Simulation summary

According to r2SCAN, trigonal LiScTe₂ in P-3m1 has an atomic volume of 26 Å3/atom.

At the PBEsol level, tetragonal Au₂CuAl in P4/mmm shows a frequency of the lowest Γ-point optical mode (negative values denote imaginary frequencies) of 28.69 cm-1.

At the SevenNet-l3i5 (machine-learned potential) level, monoclinic GdSnO in C2/m shows a Debye temperature ΘD from the average sound velocity of 203.9 K.

At the r2SCAN level, trigonal CsKPH in P3m1 (remark: without LO-TO splitting) shows a highest Γ-point phonon frequency of 2193 cm-1.

At the CHGNet 0.3.0+D3(BJ) (machine-learned potential) level, rhombohedral Cd₂SeTe in R3m (uniaxial strain ∥ [0001]: +1%) shows an E(ε) − E(0) of 0.222 meV/atom and a uniaxial normal stress (compression negative) of 0.138 GPa.

At the PBEsol level, InGaAlAs3 in Cm shows a longitudinal acoustic velocity (polycrystalline average) of 4.779 km s⁻¹, a transverse acoustic velocity vT in polycrystalline form of 2.684 km s⁻¹ and a Debye temperature ΘD from the average sound velocity of 306.3 K.

At the r2SCAN level, tetragonal K₂Ti₂F₄BrCl₃ in I4mm (remark: doubtful: the run may have ended in a false, metastable or unconverged electronic or spin state) shows a near-Fermi-level density of states (DOS, window half-width ≈ 0.4 eV) of 0.363 states/eV per atom and a highest Gamma-point phonon wavenumber of the calculated cell of 542.9 cm-1.

At the HSE06 level, CdZn4Se5 in R3m (-2.25% biaxial strain in the (0001) plane, other dimensions held) shows a computed band gap Eg of 2.0 eV. Experimentally, Cd0.2Zn0.8Se (alloy, zincblende, F-43m) has a band gap of 2.37 eV (film, 300 K, spectroscopic ellipsometry).